DFT results

Within RPA@r²SCAN, TiIrZnAl (F-43m) is found to have a formation energy per atom of -0.68 eV/atom. ordered GeS₀.₂₅Se₁.₇₅ (P3m1) was studied in SOGGA11, where its calculated energy gap equals 0.00 eV. CaMgSi (F4̄3m) was studied in PET-OMAD-S (machine-learned potential), where its formation energy per atom equals -0.37 eV/atom. Within r²SCAN, monoclinic NiP₂ (under biaxial strain of +3% in the (010) plane) is found to have a min. optical phonon freq. at Γ (imag. as negative) of 122.5 cm-1. CaPdSb₂O₆ (R3) was studied in GGA-PBEsol, where its elastic stiffness constant C33 equals 47.15 GPa, its elastic stiffness constant C44 equals 18.66 GPa, its isotropic Poisson ratio (VRH) equals 0.311, its longitudinal sound speed in the polycrystalline material equals 3.734 km s⁻¹, its transverse wave speed cT in a polycrystalline solid equals 1.954 km s⁻¹ and its Debye temperature from elastic wave velocities equals 268.9 K. BaPb₂Te₃ (P3̄m1) (in the BaSn₂Te₃ lattice) was studied in HSE06, where its calculated lowest direct bandgap equals 1.735 eV. Within GGA-PBEsol, HfNb2C2 (R-3m) is found to have a ρλ perpendicular to the c-axis of 20.74 10⁻¹⁶ Ω m², an out-of-plane (c-axis) ρλ product of 25.63 10⁻¹⁶ Ω m², an isotropic Poisson ratio (VRH) of 0.261, a longitudinal sound speed in the polycrystalline material of 6.551 km s⁻¹, a transverse wave speed cT in a polycrystalline solid of 3.727 km s⁻¹ and a Debye temperature from elastic wave velocities of 522.4 K. SrCaPd2O6 (Amm2) was studied in r²SCAN, where its hole conductivity effective mass (directional harmonic mean) equals 2.226 m₀, its highest zone-center phonon frequency of the computed cell equals 633.5 cm-1 and its formation energy referenced to the Cmcm phases of CaPdO₃ and SrPdO₃ equals 7.089 meV per atom. LuTaS₄ (C2/c) (+0.5% strain applied along the [001] axis) was studied in HSE06, where its distance from Lu to its farthest first-shell neighbor equals 2.865 angstrom and its average transverse strain equals -0.156 %. Within SevenNet-l3i5+D3(BJ) (machine-learned potential), BeZnGe₂As₄ (I4̄) (-0.5% strain applied along the [110] axis) is found to have a min. optical phonon freq. at Γ (imag. as negative) of 70.44 cm-1. Mo3GaC2 (P63/mmc) (on the lattice of V3GaC2) was studied in vdW-DF-cx, where its N(E) within ~0.4 eV of EF equals 0.626 states/eV per atom. OsGa (Pm3̄m) (in the FeGa lattice) was studied in GGA-PBEsol (remark: without LO-TO splitting), where its ω_max(Γ) equals 296 cm-1. LaRuGe₂ (R3̄m) (in the LaNiGe₂ lattice) was studied in HSE06 (remark: without LO-TO splitting), where its ω_max(Γ) equals 262 cm-1. Within GGA-PBEsol, Ta3Au (P4/mmm) is found to have a N(E) within ~0.2 eV of EF of 0.902 states/eV per atom, a Fermi-surface average of vF of 3.686 10⁵ m/s, a direction-averaged Drude plasma frequency of 4.964 eV, a ħω_p,ab of 4.861 eV, an ωp ∥ c of 5.163 eV and an orientationally averaged ρλ figure of merit of 9.366 10⁻¹⁶ Ω m². InAl₃PSb₃ (R3m) (-1% strain applied along the [112̄0] axis) was studied in AM05, where its mean atomic volume equals 28.3 Å³ per atom. Within HSE06+D3, InBr₂ (C2/m) is found to have a mean atomic volume of 37.0 Å³ per atom. In experiments on BAs (F-43m), the volume is 13.63 Å³/atom (diffraction). Within GGA-PBEsol, c-BAs is found to have a mean atomic volume of 13.5 Å³ per atom. Within HSE06+D3(BJ), C₄N₆ (Cmce) (under 6 GPa) is found to have a calculated energy gap of 2.66 eV. Within GGA-PBEsol, ZrV5Ga2N2 (Amm2) (remark: without LO-TO splitting) is found to have an ω_max(Γ) of 631 cm-1. Within r²SCAN+D3(BJ), Eu₂CuZn (R3m) is found to have a N(E) within ~0.2 eV of EF of 0.976 states/eV per atom, a Fermi-surface average of vF of 2.726 10⁵ m/s, a spin polarization around the Fermi energy of 48.97 %, an arithmetic mean of the Voigt and Reuss shear moduli of 5.22 GPa, a Hill Young's modulus EH of 14.70 GPa and an elastic stiffness constant C11 of 50.33 GPa. Within HSE06, Mg₄TaNbN₆ (C2) is found to have a formation energy per atom of -1.14 eV/atom. LaSc₂S₃ (P3̄m1) was studied in GGA-PBEsol, where its bulk modulus equals 100 GPa. marcasite FeS2 (Pnnm) (at 8 GPa) was studied in PBEsol+DMFT, where its maximum PM-phase persistent d-shell moment equals 0.000 Bohr magnetons and its max. d-shell μ_inst equals 1.408 Bohr magnetons. SrCaZnGa (F-43m) was studied in GGA-PBEsol, where its mean atomic volume equals 25.8 Å³ per atom. HfTaVC2 (C2) was studied in r²SCAN, where its N(E) within ~0.4 eV of EF equals 0.346 states/eV per atom, its highest zone-center phonon frequency of the computed cell equals 822.7 cm-1 and its formation energy referenced to the Immm phases of HfV₂C₂ and HfTa₂C₂ equals 35.69 meV per atom. ScHfMo4 (F-43m) (at 10 GPa) was studied in PBEsol+DMFT, where its maximum PM-phase persistent d-shell moment equals 0.078 Bohr magnetons, its max. d-shell μ_inst equals 1.760 Bohr magnetons and its m*/m_band equals 1.061. Within HSE06, La₆Al₂O (Fm3̄m) is found to have a formation energy per atom of -0.78 eV/atom. When CuInTe2 (I-42d) is measured, the band gap is 1.06 eV. Within HSE06, CuInTe₂ (I4̄2d) is found to have a calculated energy gap of 1.03 eV. In the lab, unstrained GaTe (layered, C2/m) shows a band gap of 1.8 eV (0 K). Within HISS, rock-salt GaTe (under +4.5% shear between [001] and [110]) is found to have a calculated energy gap of 0.00 eV. Cd6SSeTe4 (P3m1) was studied in r²SCAN, where its a-axis lattice constant equals 4.510 angstrom, its unit-cell edge length c equals 22.09 angstrom, its ρ equals 5.532 g/cm3 and its avg. NN distance rNN equals 2.730 angstrom. TaMo₄W (Amm2) was studied in PET-OMat-S (machine-learned potential), where its mean atomic volume equals 16.2 Å³ per atom. Within vdW-DF-C09, K₂Li₂MgZnTe₄ (Cm) is found to have a formation energy per atom of -0.94 eV/atom.